DFT results

TiSiC<sub>2</sub> in P3m1 by PET-MAD-S 1.6 (machine-learned potential) → Hill shear modulus 97.64 GPa, Young's modulus (Voigt–Reuss–Hill average) 249.6 GPa, elastic constant C<sub>11</sub> 354.4 GPa, elastic constant C<sub>12</sub> 128.9 GPa, elastic constant C<sub>13</sub> 125.6 GPa, elastic constant C<sub>33</sub> 246.3 GPa
NaYSe<sub>2</sub> in R-3m by PBEsol → Hill shear modulus 26.55 GPa, Young's modulus (Voigt–Reuss–Hill average) 65.65 GPa, elastic constant C<sub>11</sub> 92.02 GPa, elastic constant C<sub>12</sub> 24.37 GPa, elastic constant C<sub>13</sub> 22.75 GPa
CsRbI<sub>2</sub> in P4/mmm by PBEsol → Hill shear modulus 4.75 GPa, Young's modulus (Voigt–Reuss–Hill average) 12.37 GPa, maximum zone-centre phonon frequency ω<sub>max</sub> of the modelled cell 75.26 cm^-1, alloy formation enthalpy from the Fm-3m parent compounds RbI and CsI 8.029 meV per atom, ν<sub>H</sub> 0.302, longitudinal sound speed in the polycrystalline material 2.121 km s⁻¹
Ta<sub>3</sub>NbC<sub>4</sub> in Cmmm by SevenNet-l3i5 (machine-learned potential) → Hill shear modulus 158.4 GPa, Young's modulus (Voigt–Reuss–Hill average) 407.3 GPa, ν<sub>H</sub> 0.285, longitudinal sound speed in the polycrystalline material 6.481 km s⁻¹, speed of sound (shear waves, polycrystal) 3.551 km s⁻¹, θ<sub>D</sub> from the mean sound velocity 525.3 K
w-boron nitride by PBEsol → Hill shear modulus 390.8 GPa, Young's modulus (Voigt–Reuss–Hill average) 876.6 GPa, elastic constant C<sub>11</sub> 952.2 GPa, elastic constant C<sub>12</sub> 139.2 GPa, elastic constant C<sub>13</sub> 59.25 GPa; vs measured: BN (cubic (c-BN), F-43m): shear modulus = 405 GPa; BN (hexagonal, P63/mmc): Young's modulus = 84 GPa (ceramic, hot-pressed, parallel direction)
RuIrGeV in P4mm by MACE-MPA-0 (machine-learned potential) → Hill shear modulus 68.36 GPa, Young's modulus (Voigt–Reuss–Hill average) 186.7 GPa, elastic constant C<sub>11</sub> 351.1 GPa, elastic constant C<sub>12</sub> 141.7 GPa, elastic constant C<sub>13</sub> 194.2 GPa, elastic constant C<sub>33</sub> 326.9 GPa
wurtzite InSb in P63mc by PBEsol → Hill shear modulus 19.84 GPa, Young's modulus (Voigt–Reuss–Hill average) 51.52 GPa, elastic constant C<sub>11</sub> 71.20 GPa, elastic constant C<sub>12</sub> 31.44 GPa, elastic constant C<sub>13</sub> 23.60 GPa, elastic constant C<sub>33</sub> 83.49 GPa; vs measured: InSb (F-43m): shear modulus = 23 GPa (isotropic average); InSb (zincblende, F-43m): Young's modulus = 61.9 GPa (isotropic polycrystal average)
tantalum monoxide (TaO) in Pm-3m by PET-OMAD-S (machine-learned potential) → Hill shear modulus 148.6 GPa, Young's modulus (Voigt–Reuss–Hill average) 376.6 GPa, elastic constant C<sub>11</sub> 532.5 GPa, elastic constant C<sub>12</sub> 137.8 GPa, elastic constant C<sub>44</sub> 122.8 GPa, ν<sub>H</sub> 0.267
half-Heusler LiInGe in F-43m by PET-OMAD-S (machine-learned potential) → Hill shear modulus 31.01 GPa, Young's modulus (Voigt–Reuss–Hill average) 75.87 GPa, elastic constant C<sub>11</sub> 80.12 GPa, elastic constant C<sub>12</sub> 28.50 GPa, elastic constant C<sub>44</sub> 35.06 GPa, ν<sub>H</sub> 0.223
TaTi<sub>2</sub>C<sub>2</sub>N in P-3m1 by PET-OMat-S (machine-learned potential) → Hill shear modulus 165.5 GPa, Young's modulus (Voigt–Reuss–Hill average) 410.9 GPa, elastic constant C<sub>11</sub> 481.6 GPa, elastic constant C<sub>12</sub> 155.4 GPa, elastic constant C<sub>13</sub> 163.9 GPa, elastic constant C<sub>33</sub> 453.6 GPa
hexagonal lanthanum(III) oxide in P-3m1 by PET-OMAD-S (machine-learned potential) (remark: doubtful: it relaxed to a cell whose proportions differ from the given one's by over 8%) → Hill shear modulus 94.06 GPa, Young's modulus (Voigt–Reuss–Hill average) 233.0 GPa, elastic constant C<sub>11</sub> 346.2 GPa, elastic constant C<sub>12</sub> 68.60 GPa, elastic constant C<sub>13</sub> 92.08 GPa, elastic constant C<sub>33</sub> 184.7 GPa
zinc-blende CdS in F-43m by PBEsol → Hill shear modulus 17.39 GPa, Young's modulus (Voigt–Reuss–Hill average) 47.71 GPa, elastic constant C<sub>11</sub> 74.46 GPa, elastic constant C<sub>12</sub> 55.65 GPa, elastic constant C<sub>44</sub> 26.22 GPa, maximum zone-centre phonon frequency ω<sub>max</sub> of the modelled cell 285.6 cm^-1; vs measured: CdS (P63mc): Young's modulus = 45 GPa; CdS (hexagonal, P63mc): shear modulus = 15 GPa (293 K, polycrystal average from single-crystal data)
zincblende zinc(II) oxide, at a pressure of 6 GPa by PBEsol → Hill shear modulus 33.39 GPa, Young's modulus (Voigt–Reuss–Hill average) 94.13 GPa, elastic constant C<sub>11</sub> 193.2 GPa, elastic constant C<sub>12</sub> 163.2 GPa, elastic constant C<sub>44</sub> 56.67 GPa; vs measured: ZnO (P63mc) at ambient pressure: Young's modulus = 123 GPa; ZnO (wurtzite, P63mc) at ambient pressure: shear modulus = 46 GPa (Voigt average from measured single-crystal stiffnesses)
fcc iridium by PET-OMAD-S (machine-learned potential) → Hill shear modulus 260.1 GPa, Young's modulus (Voigt–Reuss–Hill average) 637.1 GPa, elastic constant C<sub>11</sub> 675.3 GPa, elastic constant C<sub>12</sub> 240.9 GPa, elastic constant C<sub>44</sub> 293.4 GPa, maximum zone-centre phonon frequency ω<sub>max</sub> of the modelled cell 186.3 cm^-1; vs measured: shear modulus = 214 GPa, Young's modulus = 528 GPa, C11 = 580 GPa (single crystal, 300 K), C12 = 242 GPa (fcc, 298 K), C44 = 256 GPa (single crystal, 300 K)
Al<sub>3</sub>GaAs<sub>4</sub> in P-43m by PBEsol → Hill shear modulus 40.08 GPa, Young's modulus (Voigt–Reuss–Hill average) 101.3 GPa, maximum zone-centre phonon frequency ω<sub>max</sub> of the modelled cell 371.3 cm^-1, alloy formation enthalpy from the F-43m parent compounds GaAs and AlAs 3.277 meV per atom, ν<sub>H</sub> 0.264, empirical Vickers hardness estimate 6.053 GPa
wurtzite indium(III) nitride by PBEsol → Hill shear modulus 53.99 GPa, Young's modulus (Voigt–Reuss–Hill average) 142.9 GPa, elastic constant C<sub>11</sub> 214.3 GPa, elastic constant C<sub>12</sub> 106.3 GPa, elastic constant C<sub>13</sub> 88.16 GPa, elastic constant C<sub>33</sub> 222.1 GPa; vs measured: C12 = 104 GPa (wurtzite, 300 K); InN (P63mc): C11 = 225 GPa (film, grazing-incidence inelastic x-ray scattering), C13 = 108 GPa (film, grazing-incidence inelastic x-ray scattering), C33 = 265 GPa (film, grazing-incidence inelastic x-ray scattering)